DFT results

* SrW2O6 [#12], (010)-oriented surface, 17.6 Å film: HSE computed minimum vertical band gap 2.689 eV
* ordered Si0.5Ge0.5 [#69]: HSE computed minimum vertical band gap 0.739 eV
* PdF4 [Cmce], sheet, 2 layers: HISS (remark: doubtful) computed minimum vertical band gap 1.789 eV
* ordered Sc0.25In0.25Ga0.5N [#12], (010)-oriented surface, 6.3 Å film: HSE computed minimum vertical band gap 1.173 eV
* W2Mo3S9Se [Cm]: HSE06+D3(BJ) computed minimum vertical band gap 2.143 eV, orientationally averaged effective hole mass (harmonic average) 0.667 mₑ
* Bi2Se2Te [#71], (100)-oriented surface, 12.7 Å film: HSE computed minimum vertical band gap 1.467 eV; vs expt.: bulk Bi2Se2Te (alloy, R-3m): band gap = 0.25 eV (ARPES at 10-80 K)
* BeZnTe2 [#26], (010)-oriented surface, 21.4 Å film: HSE computed minimum vertical band gap 2.733 eV
* ordered Cd0.8Zn0.2S0.2Se0.8 [#160], (11-20)-oriented surface, 8.4 Å film: r²SCAN computed minimum vertical band gap 1.915 eV
* CaAl2Si2-type BaMg2As2 [#164], (11-20)-oriented surface, 6.7 Å film: HSE computed minimum vertical band gap 1.572 eV
* CsKPdH2 [#107]: HSEsol computed minimum vertical band gap 1.942 eV
* SnSe5 [#12], sheet, 1 layer: TASK computed minimum vertical band gap 1.569 eV
* BaGaAlTe4, (100) film, about 8 Å thick (on the ordered crystal's own axes): TASK computed minimum vertical band gap 2.631 eV
* Ta2SnO6 [#12]: HSE computed minimum vertical band gap 3.928 eV
* Rb2NaZrOF5 [#107]: HSE computed minimum vertical band gap 6.897 eV
* CsHSe [#160], (11-20)-oriented surface, 11.2 Å film: sX-LDA computed minimum vertical band gap 3.225 eV
* CaCu2O3 [#59], (100)-oriented surface, 8.1 Å film: HSE computed minimum vertical band gap 0.929 eV
* ullmannite-type IrSbSe [P213]: evGW0@PBEsol computed minimum vertical band gap 1.906 eV
* Cs2SiH6 [Fm-3m]: HISS+SOC computed minimum vertical band gap 4.202 eV
* In2SnO5 [Cmcm], (001) surface, 10.5 Å film: r2SCAN+rVV10 computed minimum vertical band gap 2.012 eV
* CaHfO3 [#148], (11-20)-oriented surface, 8.3 Å film: AM05 computed minimum vertical band gap 4.085 eV
* ordered In0.4Ga0.6As0.6Sb0.4 [#8], (010)-oriented surface, 8.5 Å film: r²SCAN computed minimum vertical band gap 1.280 eV
* Ag2AuVS4 [#121], (100)-oriented surface, 11.1 Å film: HSEsol+SOC computed minimum vertical band gap 1.145 eV
* Hf3S3Se2Te [#146], sheet, 2 layers: HSEsol computed minimum vertical band gap 1.970 eV
* BaZnTiSe4 [#125], (100)-oriented surface, 8.1 Å film: HISS computed minimum vertical band gap 3.365 eV
* KNaRu2O6 [C2/c], (001) surface, 3.4 Å film: HSE (remark: not the ground state; doubtful: a missing or small moment may come from starting with too little spin, or none) computed minimum vertical band gap 0.958 eV, largest single-site spin moment (m_max) 0.000 μ_B
* Al3PAs2 [I-4m2], (100) surface, 7.9 Å film: HSE computed minimum vertical band gap 2.338 eV
* Fr2Na3Br5 [#12], (010)-oriented surface, 9.3 Å film: HSE computed minimum vertical band gap 4.769 eV
* LaOBr [P4/nmm], (100) surface, 12.3 Å film: MS-PBEl computed minimum vertical band gap 4.293 eV; vs expt.: bulk LaOBr (P4/nmm): optical gap = 5.35 eV (powder, diffuse reflectance edge)
* Na4AgI5 [#166], (11-20)-oriented surface, 4.5 Å film: GGA-PBEsol computed minimum vertical band gap 2.828 eV
* NaF3 [#166], (11-20)-oriented surface, 7.4 Å film: HSE computed minimum vertical band gap 4.370 eV
* Ag2TeI6 [P-31m], sheet, 1 layer: PBEsol+D3(BJ) computed minimum vertical band gap 1.605 eV
* ordered Ga0.6Al0.4P [#44]: HSE computed minimum vertical band gap 2.395 eV